Simulation summary

| crystal | space group | functional | atomic volume [Å³ per atom] | lab value |
|---|---|---|---|---|
| monoclinic BiNaO$_2$ | C2/c | r2SCAN+rVV10 | 15.1 | volume = 15.60 Å³/atom (diffraction) |